Q: What does HISS give for the W-Ta-Mo-Ru compound WTaMoRu5 (Cm, monoclinic)?
A: The V/N is 14.3 Å³/atom.

Task: estimate the Stillinger-Weber (force field) result for CdZn3Se3Te (P3m1, trigonal).
Answer: V/N 25.2 Å³/atom

Q: What does BEEF-vdW give for Nb3CrC4 (Pm-3m)?
A: The V/N is 10.8 Å³/atom.

Task: estimate the r2SCAN meta-GGA result for the Ir-Cu compound Ir2Cu3 (R-3m, rhombohedral).
Answer: V/N 12.9 Å³/atom

Task: estimate the DFT-LDA result for MgHgGePbP4 (I-4, tetragonal).
Answer: V/N 23.9 Å³/atom

Task: estimate the DFT (PBEsol) result for InCrO3 (R-3).
Answer: V/N 11.1 Å³/atom

Task: estimate the r2SCAN meta-GGA result for Sr2PoS (P4/mmm).
Answer: V/N 34.3 Å³/atom

Q: What does optPBE-vdW give for the tin bismuth antimonide SnBi2Sb (C2/m, monoclinic)?
A: The V/N is 33.0 Å³/atom.

Task: estimate the DFT (PBEsol) result for NaScAsPO7 (P1, triclinic).
Answer: V/N 12.5 Å³/atom

Task: estimate the DFT (PBEsol) result for Al2In3GaN2As4 (Cm, monoclinic).
Answer: V/N 20.5 Å³/atom

Q: What does DFT (PBEsol) give for BaSbO3 (C2/m)?
A: The V/N is 15.1 Å³/atom.

Task: estimate the EAM (force field) result for Fe7Co2Al3 (Immm).
Answer: V/N 12.4 Å³/atom

Q: What does DFT (PBEsol) give for NaAgAlBS4 (C2, monoclinic)?
A: The V/N is 18.9 Å³/atom.

Q: What does DFT (PBEsol) give for the Ti-Nb-Al-Pt compound TiNbAl3Pt3 (Pmm2, orthorhombic)?
A: The V/N is 15.3 Å³/atom.

Task: estimate the DFT (PBEsol) result for KCO (I4/mmm).
Answer: V/N 15.9 Å³/atom

Q: What does PET-OMat-S (machine-learned potential) give for InCuHfSeS2 (P21/m)?
A: The V/N is 23.3 Å³/atom.

Task: estimate the PET-OMat-S (machine-learned potential) result for the hafnium selenide Hf2Se3 (C2/c, monoclinic).
Answer: V/N 22.5 Å³/atom

Task: estimate the BEEF-vdW result for ScSbS3 (P21/m, monoclinic).
Answer: V/N 25.0 Å³/atom

Q: What does MACE-MPA-0 (machine-learned potential) give for the tantalum ruthenium nickel silicide TaRuNiSi3 (Cm, monoclinic)?
A: The V/N is 15.5 Å³/atom.

Q: What does r2SCAN meta-GGA give for the tungsten aluminum gallium selenide W2AlGaSe8 (Cm, monoclinic)?
A: The V/N is 21.9 Å³/atom.

When YCd3 (Fm-3m) is measured, the volume is 25.45 Å³/atom (diffraction).
Task: estimate the DFT (PBEsol) result for the Y-Cd compound YCd3 (Immm, orthorhombic).
Answer: V/N 21.7 Å³/atom

Q: What does MEAM (force field) give for the Cr-Fe compound Cr2Fe (Fmmm, orthorhombic)?
A: The V/N is 11.9 Å³/atom.

In the lab, FeP (Pna21) shows a volume of 11.65 Å³/atom (diffraction).
Q: What does DFT (PBEsol) give for the iron phosphide FeP (C2/m, monoclinic)?
A: The V/N is 11.1 Å³/atom.

Task: estimate the DFT (PBEsol) result for the hafnium copper germanide HfCuGe2 (P4/nmm, tetragonal).
Answer: V/N 15.9 Å³/atom